Volume, by material and method

### Ba5Ho8Mn4O21 (I4/m)
| source | value | notes |
|---|---|---|
| r2SCAN+U | 14.35 Å³/atom | calculated |
| expt. | 14.50 Å³/atom | diffraction |

### hexagonal ErMnO3 (P63cm)
| source | value | notes |
|---|---|---|
| PBE+U | 12.57 Å³/atom | calculated |
| r2SCAN+U | 12.14 Å³/atom | calculated |
| expt. | 12.32 Å³/atom | 293 K, diffraction |

### CsGaHP3O10 (P2/c)
| source | value | notes |
|---|---|---|
| r2SCAN | 14.5 Å³/atom | calculated |
| expt. | 14.36 Å³/atom | 295 K, diffraction |

### LiCl (Fm-3m)
| source | value | notes |
|---|---|---|
| HSE06+D3 | 15.59 Å³/atom | calculated |
| expt. | 17.00 Å³/atom | diffraction |

### GaMo4Se8 (R3m)
| source | value | notes |
|---|---|---|
| PBE | 20.95 Å³/atom | calculated |
| r2SCAN | 20.72 Å³/atom | calculated |
| expt. | 20.19 Å³/atom | 2 K, diffraction |
| expt. | 20.19 Å³/atom | 35 K, diffraction |
| expt. | 20.19 Å³/atom | 30 K, diffraction |

### monoclinic WO2 (P21/c)
| source | value | notes |
|---|---|---|
| PBE | 11.33 Å³/atom | calculated |
| PBE0 | 11.01 Å³/atom | calculated |
| HSE06 | 11 Å³/atom | calculated |
| expt. | 11.09 Å³/atom | diffraction |

### C6H12CuN2O4 (P21/c)
| source | value | notes |
|---|---|---|
| r2SCAN+rVV10 | 7.97 Å³/atom | calculated |
| expt. | 8.45 Å³/atom | 123 K, diffraction |

### Yb2O2Se (P-3m1)
| source | value | notes |
|---|---|---|
| r2SCAN | 16.63 Å³/atom | calculated |
| PBEsol | 15.86 Å³/atom | calculated |
| HSE06 | 16.09 Å³/atom | calculated |
| expt. | 16.41 Å³/atom | diffraction |

### Cs4B9Se9 (P-1)
| source | value | notes |
|---|---|---|
| r2SCAN+rVV10 | 26.08 Å³/atom | calculated |
| expt. | 26.52 Å³/atom | diffraction |

### TaH6C2O2Br3 (P-1)
| source | value | notes |
|---|---|---|
| r2SCAN+D3(BJ) | 14.68 Å³/atom | calculated |
| r2SCAN+D3(BJ)-ATM+SOC | 14.82 Å³/atom | calculated |
| HSE06+D3(BJ) | 14.48 Å³/atom | calculated |
| expt. | 14.38 Å³/atom | 100 K, diffraction |

### 3C-SiC (F-43m)
| source | value | notes |
|---|---|---|
| PBE | 10.5 Å³/atom | calculated |
| PBEsol | 10.35 Å³/atom | calculated |
| HSE06 | 10.28 Å³/atom | calculated |
| expt. | 10.35 Å³/atom | diffraction |

### CaIn2P2 (P63/mmc)
| source | value | notes |
|---|---|---|
| PBE | 25.29 Å³/atom | calculated |
| r2SCAN | 24.81 Å³/atom | calculated |
| HSE06 | 24.77 Å³/atom | calculated |
| expt. | 24.39 Å³/atom | 90 K, diffraction |